Calculated properties

rocksalt CaS / BEEF-vdW / mean atomic volume 24 Å^3/atom [lab value: volume 23.03 Å³/atom (diffraction)]
inverse spinel NiFe2O4 (Imma), structure optimized with r2SCAN+U / CAM-B3LYP / calculated bandgap energy 5.6 eV
hexagonal K3SmGa3B12S12I (P6322), r²SCAN-relaxed geometry / an optimally tuned hybrid (remark: 4f levels left out) / calculated bandgap energy 4.4 eV [lab value: optical gap 2.35 eV (diffuse reflectance)]
CuAl2-type FeGe2 / PET-OMat (a learned potential that was trained on PBE), at its own relaxed structure and not DFT's / E_f -0.1 eV atom⁻¹
B20 PtAl (P213) / DFT-HSE06 / mean atomic volume 14 Å^3/atom
chalcopyrite ZnGeP2 / DFT-PBEsol / c-axis length 10.701 Å [lab value: a = 5.465, c = 10.708 Å (chalcopyrite, single crystal)]
monoclinic Ag7PbP3S12 (P21/c) / revPBE (remark: it relaxed far from the starting structure) / E_f -0.2 eV atom⁻¹
cubic CaTiO3 (Pm-3m) / PBE0 / calculated bandgap energy 4.2 eV [lab value: CaTiO3 (orthorhombic, Pnma): band gap 3.6 eV]
rhombohedral CsYTe3O8 (R-3), r²SCAN-relaxed geometry / r2SCAN0 / calculated bandgap energy 5.7 eV
cubic ZrO2 (Fm-3m) / rVV10 (remark: without LO-TO splitting) / maximum zone-center phonon frequency (no LO-TO splitting) 549 1/cm [lab value: ZrO2 (monoclinic, P21/c): highest zone-centre phonon 757 cm⁻¹ (highest Raman-active mode, Raman spectroscopy)]
ceria (CeO2) (Fm-3m) / r2SCANh / high-frequency dielectric constant 6.14 [lab value: electronic permittivity 5.31 (single crystal, transmissivity and reflectivity)]
Li2MoO4 (R-3) / LAK / E_f -2.4 eV atom⁻¹ [lab value: formation enthalpy -1520 kJ/mol (298.15 K, National Bureau of Standards evaluation of thermochemical measurements)]
2H-SnS2 (P-3m1), lattice parameters and atomic positions from r2SCAN+rVV10 / G₀W₀@r2SCAN / calculated bandgap energy 2.6 eV [lab value: band gap 2.22 eV (hexagonal, 300 K)]
beta-SrCN2 (R-3m), r²SCAN-relaxed geometry / DD-r2SCANH with spin-orbit coupling / calculated bandgap energy 5.8 eV
beta-Nb3Br8 / HSEsol / E_f -1.1 eV atom⁻¹
A15 Mo3Si (Pm-3n) / RPBE / elastic modulus C33 450 GPa / elastic modulus C44 108 GPa / elastic modulus C66 108 GPa [lab value: C44 130 GPa (single crystal, nanoindentation)]
tetragonal BiOCl (P4/nmm) / DFT-r2SCAN / E_f -1.4 eV atom⁻¹ [lab value: formation enthalpy -366.9 kJ/mol (tetragonal, 298 K)]
cubic BaB6 (Pm-3m) / PBE0 / isotropic modulus of rigidity 140 GPa / polycrystalline elastic modulus E 322 GPa / aggregate Poisson's ratio 0.149 / elastic modulus C11 409 GPa / elastic modulus C12 24.8 GPa / elastic modulus C13 24.8 GPa [lab value: Young's modulus 385.4 GPa (293 K)]
cubic Cr3Si (Pm-3n) / rVV10 / isotropic modulus of rigidity 155 GPa / polycrystalline elastic modulus E 386 GPa / aggregate Poisson's ratio 0.240 / elastic modulus C11 485 GPa / elastic modulus C12 129 GPa / elastic modulus C13 129 GPa [lab value: shear modulus 137 GPa, Young's modulus 351 GPa, Poisson's ratio 0.286, C11 416 GPa, C12 98.7 GPa]
orthorhombic GdScS3 (Pnma) / HSE06+D3 / calculated bandgap energy 2.7 eV [lab value: band gap 2.1 eV (optical band gap)]
α-CoI2 (P-3m1) / DFT-PBE / μ_spin(Co) 1.29 μB
monoclinic Cs2ZnGe3S8 (P21/c) / SCAN (remark: it relaxed far from the starting structure) / mean atomic volume 28 Å^3/atom [lab value: volume 27.55 Å³/atom (293 K, diffraction)]
α-Mn3O4 / optB86b-vdW / lattice parameter a 5.730 Å / c-axis length 9.374 Å [lab value: a = 5.769, c = 9.46 Å (295 K, diffraction)]
TbInO3 (P63cm) / RPBE / lattice parameter a 6.436 Å / c-axis length 12.479 Å [lab value: a = 6.309, c = 12.307 Å (273 K, diffraction)]